monoclinic SbAsSe$_4$ [Cm] / r²SCAN+rVV10 / volume 25.4 Å3/atom
cubic PtCr$_3$ [Pm$\bar{3}$n] / r2SCAN meta-GGA / volume 13.9 Å3/atom [experiment: volume 13.03 Å³/atom (diffraction)]
MoAl4C3 [P63/mmc] / r2SCAN meta-GGA / volume 13.3 Å3/atom
monoclinic GeAs [C2/m] / r²SCAN+rVV10 / volume 23.6 Å3/atom